DFT results

As measured, bulk YTaO4 (C2/c) has an optical gap of 5.0 eV (single crystal, absorption edge from Tauc plots of polarized transmittance). We ran PBEsol on the (010) surface of yttrium tantalate (P2/c, No. 13) (film thickness 10.7 Å) and found that its theoretical minimum direct band gap is 4.303 eV. When the (010) surface of CdHgZnTe3 (Cm, No. 8) (film thickness 6.9 Å) is calculated with HSE06@PBE, the theoretical minimum direct band gap is 1.902 eV. When the (010) surface of ordered In0.25Al0.75N (Cm, No. 8) (film thickness 8.0 Å) is calculated with PBEsol, the theoretical minimum direct band gap is 1.644 eV. When a (010) film of ordered Sc0.25In0.5Al0.25N (around 8 Å in thickness, indices relative to the ordered structure's axes, outermost N exchanged for Sb) is calculated with PBE, the theoretical minimum direct band gap is 0.941 eV. In the lab, ZrO2 (P21/c) shows a smallest direct gap of 5.3 eV (monoclinic, electron energy loss spectroscopy). We ran PBE on monoclinic ZrO2 (P21/c) and found that its theoretical minimum direct band gap is 3.711 eV. When the (11-20) surface of HfSiC2 (P3m1, No. 156) (film thickness 8.3 Å) is calculated with HSE06@PBE, the theoretical minimum direct band gap is 1.925 eV. When the (11-20) surface of ordered Mg0.25Cd0.5Zn0.25O (P3m1, No. 156) (film thickness 5.1 Å) is calculated with LDA, the theoretical minimum direct band gap is 1.169 eV. We ran SCAN on LiBiI4 (Imma, No. 74) and found that its theoretical minimum direct band gap is 1.909 eV.